VNaCl3 in No. 194; DFT-HSE06 (remark: not the ground state); largest on-site spin moment: 2.627 μB
alpha-oxygen (O), at 4.5 gigapascals; r2SCAN+D3(BJ); largest on-site spin moment: 0.832 μB
ferric antimonate (FeSbO4) in No. 65; PBEsol+U+SOC; largest on-site spin moment: 4.409 μB; maximum magnitude of the site-projected orbital moment: 0.015 μB
Sc2CrN3 in C2/m; PBE0 (remark: doubtful: the cell isn't fully relaxed); largest on-site spin moment: 2.665 μB
V2O2IBr3 in No. 1; TM; largest on-site spin moment: 1.027 μB
InHgMoF6 in No. 149, using the MoZnInF6 cell parameters; HISS; largest on-site spin moment: 2.002 μB
MnCa2O3 in No. 71; BLYP; largest on-site spin moment: 4.401 μB
Ga2CoSe4 in No. 121, (001) biaxial strain, ε = +1.5%; HISS; largest on-site spin moment: 2.645 μB; E_strain: 2.960 meV/atom; avg. in-plane stress (+ = tension): 1.303 GPa
GdScO2 in R-3m, at 8 GPa; r2SCAN50; largest on-site spin moment: 6.853 μB
CrZnF6 in No. 148; GAM; largest on-site spin moment: 2.162 μB
CoCrO3 in R-3; rVV10+U; largest on-site spin moment: 3.166 μB
chromium silicon tritelluride (CrSiTe3) in No. 148, +2.4% [1-100] uniaxial strain; MS1; largest on-site spin moment: 3.148 μB; vs experiment: unstrained CrSiTe3 (rhombohedral van der Waals layered, R-3): ordered moment = 2.8 μB (single crystal, for Cr, 2 K, isothermal magnetization)
CrCs2F5 in No. 123; r2SCAN+rVV10; largest on-site spin moment: 2.524 μB
NiLiBr4 in No. 82; AM05+SOC; largest on-site spin moment: 1.458 μB; maximum magnitude of the site-projected orbital moment: 0.143 μB
CuFeC5N6O in No. 107; WC; largest on-site spin moment: 0.632 μB
PtIrCaO6 in No. 149; DFT-r2SCAN; largest on-site spin moment: 1.164 μB
V3ScO4Cl4 in No. 42; r2SCAN+D3(BJ); largest on-site spin moment: 1.648 μB; ΔH_mix relative to ScOCl (Pmmn) and VOCl (Pmmn): 5.949 meV/atom
FeBaTeO6 in No. 149; DFT-r2SCAN; largest on-site spin moment: 3.419 μB
Ni3PtO6 in No. 146, (0001) biaxial strain, ε = +3%; DFT-PBEsol; largest on-site spin moment: 1.266 μB; E_strain: 16.68 meV/atom; avg. in-plane stress (+ = tension): 9.284 GPa
elpasolite CuKCs2F6, -2.4% biaxial strain parallel to (111), zero out-of-plane strain; DFT-PBEsol; largest on-site spin moment: 1.125 μB; E_strain: 6.004 meV/atom; avg. in-plane stress (+ = tension): -2.415 GPa
CoTaO3 in R-3; DFT-r2SCAN; largest on-site spin moment: 2.027 μB
SnCoLi2O4 in No. 10; SOGGA; largest on-site spin moment: 2.549 μB
CrRbF6 in No. 148, (0001) biaxial strain, ε = -3.6%; LDA+U; largest on-site spin moment: 1.069 μB; E_strain: 12.01 meV/atom; avg. in-plane stress (+ = tension): -3.729 GPa
VCa2O3 in No. 71; DFT-r2SCAN; largest on-site spin moment: 2.335 μB
AuCrSe4 in No. 10; HSE03; largest on-site spin moment: 3.131 μB
AuCrLu2C in No. 123, at 4 gigapascals; r2SCAN+SOC (remark: doubtful: differences from other cells or methods may come from unequal k-meshes, smearings or other settings); largest on-site spin moment: 2.883 μB
Zn3MnSe4 in No. 111; r2SCAN+rVV10; largest on-site spin moment: 4.405 μB
WMnSrBaO6 in No. 216; PBEsol+U+SOC; largest on-site spin moment: 4.572 μB; maximum magnitude of the site-projected orbital moment: 0.008 μB
VK2Br3F in No. 71, using the K2VCl3F cell parameters; DFT-HSE06; largest on-site spin moment: 2.381 μB
ZrNiO3 in No. 148, (10-10) biaxial strain, ε = +0.5%; DFT-r2SCAN; largest on-site spin moment: 1.688 μB; E_strain: 0.419 meV/atom; avg. in-plane stress (+ = tension): 1.174 GPa
copper(II) metasilicate (CuSiO3) in No. 51, (001) biaxial strain, ε = -1%; r2SCAN+D3(BJ) (remark: not the ground state); largest on-site spin moment: 0.721 μB; E_strain: 1.337 meV/atom; avg. in-plane stress (+ = tension): -1.916 GPa
RuScSr2O6 in No. 225, using the Ba2ScRuO6 cell parameters; HSEsol; largest on-site spin moment: 1.829 μB; vs experiment: unstrained RuScSr2O6 (P21/c): ordered moment = 1.97 μB (for Ru, 3 K, neutron powder diffraction)